Task: estimate the G0W0 with spin-orbit coupling result for Zn2Hg2TeS3 (C2).
Answer: calculated bandgap 1.4 eV

Q: What does r2SCAN give for CoPt3 (Pm-3m)?
A: The magnetic moment per atom is 0.8 Bohr magnetons per atom.
Experimentally, it has a saturation moment per atom of 0.7 μB.